Simulation summary

crystal & space group & case & functional & remark & maximum zone-center phonon frequency (no LO-TO splitting) [cm^-1] & observed \\
\hline
tetragonal InAlP$_2$ & P$\bar{4}$m2 & +1.6% biaxial strain parallel to (001), zero out-of-plane strain & PW91 & without LO-TO splitting & 385 & - \\
hexagonal Na$_2$MgSn & P6$_3$/mmc & biaxial ε$_∥$ = +3%, (0001) plane & PBEsol & without LO-TO splitting & 197 & - \\
trigonal Te & P3221 & - & PBE+D3(BJ) & without LO-TO splitting & 127 & highest zone-centre phonon 144 cm⁻¹ (crystalline tellurium (helical chains), Raman spectroscopy) \\
tetragonal WGe$_2$ & I4/mmm & biaxial ε$_∥$ = -0.5%, (100) plane & PBEsol & without LO-TO splitting & 273 & - \\
cubic ScGd & Pm$\bar{3}$m & - & SevenNet-0 (machine-learned potential) & not the ground state; without LO-TO splitting & 128 & - \\
orthorhombic Al$_4$P$_2$AsSb & Pmm2 & uniaxially strained by +3% along [001] & SevenNet-0 (machine-learned potential) & without LO-TO splitting & 382 & - \\
romarchite (SnO) & - & - & PBE+D3(BJ) & without LO-TO splitting & 454 & - \\
monoclinic TiIr$_3$Si$_3$Ge & Pm & - & SevenNet-0 (machine-learned potential) & doubtful: it relaxed to a cell whose proportions differ from the given one's by over 8%; without LO-TO splitting & 388 & - \\
wurtzite GaSb & P63mc & - & MACE-MPA-0 (machine-learned potential) & without LO-TO splitting & 203 & GaSb (F-43m): highest zone-centre phonon 226 cm⁻¹ (by Raman scattering, on a bulk sample) \\
rhombohedral SbGa$_4$P$_3$As$_2$ & R3m & - & PET-OMat-S (machine-learned potential) & without LO-TO splitting & 332 & - \\
WMoP3N & Cm & - & PET-MAD-S 1.6 (machine-learned potential) & without LO-TO splitting & 708 & - \\
trigonal In$_3$GaSe$_4$ & P3m1 & - & PBEsol+D3 & without LO-TO splitting & 269 & - \\